First-principles data

Q: What does DFT-r2SCAN give for LiAgO in I4/mmm (started as I4/mmm)?
A: The E_form is -1.12 eV atom⁻¹.

Q: What does DFT (LDA) give for rhenium ditelluride in P63/mmc (remark: doubtful: it includes the strain energy of another functional's geometry)?
A: The E_form is 0.20 eV atom⁻¹.

Q: What does DFT-PBE give for VMn2Si2P10 in C2/c?
A: The E_form is -0.28 eV atom⁻¹.

Task: estimate the DFT-PBEsol result for RuIrGe in P4/nmm.
Answer: E_form 0.09 eV atom⁻¹

Task: estimate the DFT (LDA) result for 1T-vanadium ditelluride (remark: doubtful).
Answer: E_form -0.33 eV atom⁻¹

Q: What does PBE+U give for Ba3SrV4O12 in Pmmm?
A: The E_form is -2.86 eV atom⁻¹.

Q: What does MACE-MPA-0 (machine-learned potential) give for ZrMoCl4 in P2/m (remark: doubtful: it includes the strain energy of another functional's geometry)?
A: The E_form is -1.12 eV atom⁻¹.

Task: estimate the DFT-PBE result for V3Mn20C6 in Fm-3m.
Answer: E_form -0.13 eV atom⁻¹

Task: estimate the DFT-PBEsol result for Ga2NP in P3m1.
Answer: E_form -0.26 eV atom⁻¹

Task: estimate the DFT-PBE result for zinc-blende SiGe.
Answer: E_form 0.03 eV atom⁻¹

Task: estimate the DFT (LDA) result for SrNbO3 in P4/mbm.
Answer: E_form -3.29 eV atom⁻¹

Q: What does DFT-PBE give for Sb3Ga3P2As4 in Cm (remark: doubtful: it includes the strain energy of another functional's geometry)?
A: The E_form is -0.07 eV atom⁻¹.

Q: What does DFT-r2SCAN give for hafnium titanate in Cm?
A: The E_form is -3.49 eV atom⁻¹.
Measurements on HfTiO4 (orthorhombic alpha-PbO2 type, disordered, Pbcn) find a formation enthalpy of -3.513 eV/atom (powder, 298 K, oxide-melt solution calorimetry with tabulated oxide enthalpies).

Task: estimate the DFT-PBE result for CdZn2O3 in P3m1.
Answer: E_form -1.25 eV atom⁻¹

Q: What does rev-vdW-DF2 give for CuSn3O4 in P4mm?
A: The E_form is -1.21 eV atom⁻¹.

Q: What does DFT-PBE give for sodium oxide in P63/mmc?
A: The E_form is -1.05 eV atom⁻¹.
In experiments on Na2O (Fm-3m), the formation enthalpy is -415.9 kJ/mol (298 K).

Q: What does DFT-r2SCAN give for In2GaAl3P3As3 in Cm?
A: The E_form is -0.54 eV atom⁻¹.

Q: What does PET-OMat-S (machine-learned potential) give for Ni4AgCuSn2 in P4/mmm?
A: The E_form is -0.09 eV atom⁻¹.

Task: estimate the DFT-PBE result for ZrCoGe in Pnma.
Answer: E_form -0.71 eV atom⁻¹

Q: What does DFT-PBEsol give for WMoN2 in P-3m1?
A: The E_form is -0.52 eV atom⁻¹.

Task: estimate the r²SCAN+rVV10 result for Nb3Pt2Al7 in Fmmm (remark: doubtful: it includes the strain energy of another functional's geometry).
Answer: E_form -0.39 eV atom⁻¹

Task: estimate the DFT-PBEsol result for HfTi3Si2Ge2 in Pm.
Answer: E_form -0.72 eV atom⁻¹

Q: What does DFT-r2SCAN give for Zr3Co3Ge2Si in P-6 (remark: doubtful: it includes the strain energy of another functional's geometry)?
A: The E_form is -0.66 eV atom⁻¹.

Q: What does DFT (LDA) give for InHgO in Cmme (remark: doubtful: it includes the strain energy of another functional's geometry)?
A: The E_form is -0.27 eV atom⁻¹.

Q: What does DFT-PBEsol give for Y5LuTa2O14 in C2/m?
A: The E_form is -3.48 eV atom⁻¹.

Q: What does revPBE+D3(BJ) give for PbSnPBi in R3m?
A: The E_form is 0.23 eV atom⁻¹.

Q: What does DFT-r2SCAN give for PtBi2 in P31m (remark: doubtful: it includes the strain energy of another functional's geometry)?
A: The E_form is -0.21 eV atom⁻¹.

Q: What does DFT-r2SCAN give for GePbCSn in P3m1 (remark: doubtful: it includes the strain energy of another functional's geometry)?
A: The E_form is 0.75 eV atom⁻¹.

Task: estimate the DFT-PBE result for WGeO4 in Pnna.
Answer: E_form -1.83 eV atom⁻¹

Task: estimate the PET-OMat-S (machine-learned potential) result for PdReS2Se2 in P3m1 (remark: doubtful: it includes the strain energy of another functional's geometry).
Answer: E_form -0.10 eV atom⁻¹

Task: estimate the SevenNet-0 (machine-learned potential) result for InGaScAlO6 in R3.
Answer: E_form -2.46 eV atom⁻¹

Q: What does DFT-r2SCAN give for K2TaSbO6 in P4/mmm?
A: The E_form is -2.37 eV atom⁻¹.